Calculated properties

| crystal | space group | system | functional | remark | result | experiment |
|---|---|---|---|---|---|---|
| WSTe | R3m, #160 | isolated sheet, layer count 2 | PBE0@PBE | doubtful | IP 6.27 eV | - |
| CoPt2Si6 | Immm, #71 | - | DFT (PBEsol) | - | cell volume per atom 14.7 Å³/atom | - |
| GaTaO4 | I41/amd, #141 | - | optB88-vdW | - | theoretical bandgap 3.69 eV | GaTaO4 (P2/c): band gap = 4.61 eV (powder, diffuse reflectance) |
| ThRu2Ge2 | I4/mmm, #139 | - | DFT (PBEsol) | - | DOS near EF (about ±0.2 eV) 0.492 states/eV per atom | - |